Calculations on Ta$_7$Ir [Im$\bar{3}$m] with PBEsol yield a ν (Hill average) of 0.381, an aggregate compressional wave velocity V$_P$ of 4.156 km s⁻¹, a polycrystalline transverse sound velocity of 1.821 km s⁻¹ and a θ$_D$ from elastic constants of 238.1 K.

Calculations on Cu$_2$PtNiAl$_4$ [Pmmm] with r2SCAN yield a volume of 13.0 Å³ per atom.

Calculations on V$_2$MoS$_4$Se$_2$ [P3m1] with WC (remark: doubtful: it includes the strain energy of another functional's geometry) yield a formation enthalpy of -0.86 eV/atom.

Measurements on Li2Si3O7 (Pbcm) find a volume of 11.95 Å³/atom (298 K, diffraction). Calculations on lithium trisilicate [Pbcm] with r²SCAN+rVV10 yield a volume of 11.8 Å³ per atom.

With PBEsol, we obtain for Mg$_2$RuCu [P4/mmm] ((110) plane strained biaxially by +3%, remaining dimensions unchanged) a near-Fermi-level density of states (DOS, window half-width ≈ 0.2 eV) of 0.482 states/eV per atom, an average Fermi velocity of 4.223 10⁵ m/s, a strain energy of 18.57 meV/atom and a half-trace of the in-plane stress tensor (compression negative) of 6.432 GPa.

With HSE06, we obtain for TlAgMnSnI$_6$ [R3] a formation enthalpy of -0.67 eV/atom.

Calculations on A15 Cr$_3$Pt [Pm$\bar{3}$n] with rSCAN yield a near-Fermi-level density of states (DOS, window half-width ≈ 0.2 eV) of 1.415 states/eV per atom.

With optB88-vdW, we obtain for W$_2$VSe$_6$ [C2/m] a near-Fermi-level density of states (DOS, window half-width ≈ 0.2 eV) of 0.491 states/eV per atom, a spin polarization around the Fermi energy of 47.58 % and a highest spin moment of any atom of 0.947 μ_B.

Calculations on Zr$_3$VIn$_2$C$_2$ [P3m1] with r²SCAN+rVV10 yield a near-Fermi-level density of states (DOS, window half-width ≈ 0.2 eV) of 0.381 states/eV per atom.

With MS0, we obtain for Sc$_8$C$_2$N$_2$Se$_3$S [C2/m] ((001)-plane biaxial strain: -3%) a calculated band gap of 0.00 eV.

Calculations on In2AlNAs2 [Imm2] with PET-OMat-S (machine-learned potential) (remark: without LO-TO splitting) yield a top zone-centre optical mode of 408 cm^-1.

Calculations on PbCu$_3$InS$_4$ [Ama2] (with the lattice vectors of BaCu$_3$InS$_4$) with r²SCANh yield a calculated lowest direct bandgap of 1.644 eV and a median photon energy hν for optical transitions of 4.919 eV.

With r2SCAN, we obtain for HfCoPdIn [P4/nmm] (remark: doubtful: it includes the strain energy of another functional's geometry) an energy relative to the ordered F$\bar{4}$3m structure of -28.04 meV/atom.

Calculations on Ru4IrCu3Al8 [Amm2] with PBEsol yield a volume of 13.1 Å³ per atom.

Calculations on CaSn$_2$Te$_3$ [P$\bar{3}$m1] ((0001)-plane biaxial strain: +2%) with HSE06 yield a calculated band gap of 0.95 eV.

Calculations on YGeTaO6 [P-31c] with r2SCAN yield a volume of 12.2 Å³ per atom.